Computed values

GeSi4C [P3m1] was studied in DFT-PBE, where its density of states within about 0.4 eV of the Fermi energy equals 0.060 states/eV per atom.
Measurements on GaP (F-43m) find a band gap of 2.27 eV (zincblende, 300 K). Within HSE06@PBE, gallium(III) phosphide is found to have a calculated energy band gap of 2.30 eV.
Within DFT-r2SCAN, monoclinic HgP4 [P21/c, no. 14] is found to have a lattice parameter along the a axis of 5.506 Å, a lattice parameter b of 5.258 Å, a unit-cell parameter c of 7.833 Å, a theoretical density of 4.960 g/cm^3, an average nearest-neighbor distance of 2.244 Å and an angle β between the conventional lattice vectors a and c of 106.6 degrees.
Va_O^0 (next to 1 Ge and 2 Hf) in orthorhombic hafnium germanate [Cmmm, no. 65] (24-atom cell) was studied in DFT-PBE, where its mean outward displacement of first-shell atoms from the defect site equals -0.113 Å and its maximum host-atom displacement equals 0.538 Å.
As measured, ZnSe0.5Te0.5 (alloy, F-43m) has a band gap of 2.12 eV. Within HSE06@PBE, Zn2TeSe [P-4m2] is found to have a calculated widest gap in the density of states around E_F of 1.684 eV and a calculated HOMO-LUMO energy gap ΔE_HL of 1.684 eV.
Within DFT-PBEsol, rhombohedral GeTiO3 [R-3, no. 148] is found to have a volume of 14.0 Å3/atom.
the (0 0 1) orthorhombic RuIr surface [Pmmn, no. 59] (14.2 Å film) was studied in rev-vdW-DF2, where its work function Φ equals 5.05 eV.
the (0 1 0) orthorhombic cadmium orthosilicate surface [Pbam, no. 55] (4.9 Å film) was studied in HSE06+D4, where its electron affinity (EA) equals 3.87 eV.
the (1 0 0) monoclinic Zr2Ti2NbN5 surface [C2/m, no. 12] (18.2 Å film) was studied in PW91, where its work function Φ equals 3.72 eV.
Within rev-vdW-DF2, Bi_Sn in orthorhombic SnGeS2 [Pmn21, no. 31] (12.5% Bi) is found to have a lattice parameter along the a axis of 3.846 Å, a lattice parameter b of 11.14 Å, a unit-cell parameter c of 4.218 Å, a ⟨d⟩ from the doped site to its 3 NNs of 2.719 Å and a per-atom volume change ΔV/V_0 of -0.615 %.
When undoped BP (adamantine, F-43m) is measured, the band gap is 2.0 eV (300 K). Va_B^0 (site 2 of 2) in hexagonal boron monophosphide [P-6m2, no. 187] (36-atom cell) was studied in rev-vdW-DF2, where its calculated widest gap in the density of states around E_F equals 0.407 eV and its calculated HOMO-LUMO energy gap ΔE_HL equals 0.000 eV.
Within DFT-PBEsol, a neutral Si-on-Cr antisite in CrSi2 [P6422] (27-atom cell) is found to have a mean outward displacement of first-shell atoms from the defect site of 0.027 Å and a maximum host-atom displacement of 0.201 Å.
A neutral In-on-Zn antisite in a sheet of ZnIn2S4 (28-atom cell, from the pure elements) was studied in DFT (LDA), where its defect formation enthalpy ΔH_f equals -0.37 eV.
Within PET-OMat-S (machine-learned potential), the (0 0 1) facet of zabuyelite (dilithium carbonate) (8.7 Å film) is found to have a surface energy of 0.17 J/m2.
The (010) surface of NiCu5 [C2/m] (11.3 Å film) was studied in DFT (LDA), where its work function Φ equals 4.89 eV.
B_Al^0 in trigonal AlBN2 [P3m1, no. 156] (36-atom cell, from the pure elements) was studied in DFT-PBE (remark: doubtful: it includes the strain energy of another functional's geometry), where its defect formation enthalpy ΔH_f equals -0.05 eV.
the (1 1 0) cubic Mg2AuCd surface [Fm-3m, no. 225] (7.1 Å film) was studied in DFT-PBEsol, where its average nearest-neighbor distance equals 2.844 Å, its slab thickness d between the centres of the outermost atoms equals 5.440 Å and its shortest interatomic distance equals 2.754 Å.
Within LDA (VWN), orthorhombic TaWS4 [Pmma, no. 51] is found to have a density of states within about 0.4 eV of the Fermi energy of 0.412 states/eV per atom.
An isolated sheet of Janus SnSSe [P3m1, no. 156] (2 layers) was studied in r²SCAN+D3(BJ) (remark: doubtful), where its electron affinity (EA) equals 5.08 eV.
H_i^0 in thortveitite-type magnesium diarsenate (33-atom cell) was studied in DFT-r2SCAN, where its cell spin magnetic moment equals 1 μ_B and its max. atomic spin moment m_s equals 0.342 μ_B.
Within DFT (LDA), monoclinic Al6NP2As3 [Cm, no. 8] is found to have a ΔE_f of -0.56 eV per atom.
Mg6SiSnGe [Imm2] was studied in DFT-PBEsol (remark: doubtful: the gap is so narrow that the bands may be crossed or inverted), where its calculated energy band gap equals 0.03 eV.
Experimentally, InAs (F-43m) has a band gap of 0.41 eV (0 K, zero-temperature Varshni value quoted from the literature). indium(III) arsenide was studied in HSEsol, where its calculated energy band gap equals 0.35 eV.
the (1 1 0) cubic scandium mononitride surface (9.6 Å film) was studied in DFT-PBE, where its electron affinity (EA) equals 2.91 eV.
rhombohedral MoSeTe [R3m, no. 160] was studied in MS2 (remark: doubtful: it includes the strain energy of another functional's geometry), where its ΔE_f equals -0.48 eV per atom.
Va_N^0 (next to 3 Ga and 1 In) in tetragonal InGa4N5 [I-4, no. 82] (30-atom cell, from the pure elements) was studied in WC (remark: doubtful: it includes the strain energy of another functional's geometry), where its defect formation enthalpy ΔH_f equals 2.91 eV.
Within DFT-HSE06, the (11-20) rhombohedral MgCd2Zn2Te5 surface [R3m, no. 160] (8.9 Å film) is found to have an electron affinity (EA) of 3.33 eV.
orthorhombic Si3GeO8 [Immm, no. 71] was studied in DFT-PBE (remark: doubtful: it includes the strain energy of another functional's geometry), where its ΔE_f equals -2.25 eV per atom.
In the lab, Fe (phase not stated) shows a mean surface energy of 1.95 J/m² (crystal-vapour). Within PET-MAD-S 1.6 (machine-learned potential), the (0001) ε-elemental iron surface (9.6 Å film) is found to have a surface energy of 3.17 J/m2.
the (1 1 0) zinc-blende SnGe surface (6.6 Å film, hydrogen-capped) was studied in DFT (LDA) (remark: doubtful: it includes the strain energy of another functional's geometry), where its surface formation energy with respect to the bulk and H2 molecules equals 0.281 J/m2.
Within PBE+D3(BJ), an isolated sheet of rhombohedral In2SeS [R3m, no. 160] (3 layers) is found to have a cleaving energy of 0.31 J/m2.
Within DFT-PBE, monoclinic YInSc5N7 [Cm, no. 8] is found to have a harmonic mean of the directional hole effective masses of 0.456 m0.